## Be2AsN3 (space group Cmc21, no. 36)
r²SCAN results
optical dielectric constant entering the Fröhlich polaron model: 4.90
static dielectric constant used in the polaron calculation: 9.1
mean LO-phonon energy E_LO: 112 meV

## gamma-magnesium orthogermanate, Ag interstitial
r2SCAN, against HSE06's band edges results
donor transition level below the conduction band minimum: 1.81 eV
acceptor CTL w.r.t. VBM: 3.97 eV
trap depth of the deepest defect level, relative to the nearest band edge: 1.81 eV

## Ag16Zn8Si8Se31S (space group P1), (010) surface
r²SCAN results
surface energy per unit area: 0.32 J/m^2

## NaCu7In8S16 (space group I-4, no. 82)
r2SCANh results
formation energy from the elements: -0.72 eV/atom

## (130) LaMg2Ni surface (space group Cmcm, no. 63), no spin
r²SCAN results
surface energy per unit area: 0.94 J/m^2

## pyrochlore yttrium digermanate
PBE0 results
cell volume per atom: 11.0 Å^3/atom
expt.: Y2Ge2O7 (P41212): volume 13.02 Å³/atom (diffraction)

## (111) ZrTi2S surface (space group P42/n, no. 86)
r²SCAN results
WF: 3.45 eV

## strontium metasilicate (SrSiO3) (space group Pm-3m, no. 221)
HSE06 results
theoretical E_g (direct): 5.41 eV
theoretical fundamental gap including spin–orbit effects: 4.72 eV

## YSi3 (space group I4/mmm, no. 139)
revTPSS results
total magnetic moment per atom: 0.00 μB per atom

## MnP-type nickel monosilicide
r²SCAN results
formation energy from the elements: -0.47 eV/atom
expt.: formation enthalpy -86.3 kJ/mol, or -0.447 eV/atom

## (112) Y4UPd15 surface (space group P4/mmm, no. 123)
r²SCAN results
surface energy per unit area: 1.68 J/m^2

## A15 Zr3Sn (space group Pm-3n), (100) surface
r²SCAN results
WF: 3.59 eV

## BaSrLa4O8 (space group Pmc21, no. 26)
r²SCAN results
total magnetic moment per atom: 0.00 μB per atom

## (110) Sr8Fe3N8 surface (space group C2/m, no. 12)
r²SCAN results
WF: 2.21 eV

## Lu8FeGe3O20 (space group P1, no. 1)
r²SCAN results
density ρ: 7.76 g/cc
formation energy with respect to competing phases: 38 meV atom⁻¹
cohesion energy: 6.44 eV/atom

## (NO2)8Pd(AsF6)7F6 (space group P-1, no. 2)
r2SCAN+rVV10 results
cell volume per atom: 12.0 Å^3/atom

## Bi3Ta12NbO36 (space group P1, no. 1)
r²SCAN results
remark: the magnetic order is undecided
largest atomic magnetic moment: 1.06 μ_B
net magnetization: 0.04 T
E(lowest non-FM order) − E(FM): 0.0 meV per magnetic atom

## orthorhombic manganese(II) orthovanadate
r2SCAN+U+rVV10 results
remark: the magnetic order is undecided
largest atomic magnetic moment: 4.14 μ_B
net magnetization: 0.38 T
E(lowest non-FM order) − E(FM): -19 meV per magnetic atom
expt.: ordered moment 3.9 μB (for Mn, 3.04 K, neutron powder diffraction)

## β-tantalum oxide nitride, Zr substituting for Ta
the study of a defect (r2SCAN, against HSE06's band edges) results
defect formation enthalpy at mid-gap E_F under the growth conditions most favourable to the defect: 1.50 eV

## VW3 (space group Fm-3m, no. 225)
r²SCAN results
degree of elongation of the equilibrium particle shape: 1
degree of flatness of the equilibrium particle shape: 1
fractional area of the dominant set of symmetry-equivalent faces on the Wulff polyhedron: 54 %
area-averaged γ of the equilibrium crystal shape (ECS): 3.60 J/m^2
formation energy of a 5-nanometer particle: 0.333 eV/atom
sphericity (Wulff construction): 0.97

## GaAl2Te3 (space group C2/m, no. 12)
DD-RSH-CAM with spin-orbit coupling results
theoretical bandgap difference (lowest direct − fundamental, DD-RSH-CAM): 0.14 eV

## CdSnSbAs (space group Cc)
r²SCAN results
formation energy from the elements: -0.14 eV/atom

## (21-30) hexagonal Laves phase HfAl2 surface
r²SCAN results
surface energy per unit area: 1.83 J/m^2

## Ba3Hf2O7 (space group I4/mmm, no. 139)
r²SCAN results
self-trapped hole level depth: 1.46 eV
self-trapped hole (STH) binding energy: 0.484 eV

## V5Te8 (space group C2/m, no. 12)
r²SCAN results
bulk elastic modulus: 49 GPa

## Ti12Sn3O30(NO2) (space group C2, no. 5)
r2SCANh results
formation energy from the elements: -2.79 eV/atom

## Ag2Al2Te3S (space group C2)
r2SCAN+rVV10 results
bulk elastic modulus: 52 GPa

## (0001) Ru2B surface (space group P-3m1, no. 164)
r²SCAN results
WF: 4.93 eV

## zirconium monoboride (ZrB) (space group Cmcm, no. 63), (010) face
r²SCAN results
remark: on (010), N next to Zr, H to B and Zr
adsorption energy ΔE_ads of NH3 dissociated into neighboring fragments, calculated with r2SCAN: -2.04 eV

## zirconium(IV) molybdate (ZrMo2O8) (space group C2/m, no. 12)
HSE06 results
theoretical energy band gap: 4.21 eV

## Hf4Rh5Ir (space group C2/m)
r²SCAN results
formation energy from the elements: -0.95 eV/atom

## Dy3Mn2Co7 (space group R-3m, no. 166)
r²SCAN results
bulk elastic modulus: 122 GPa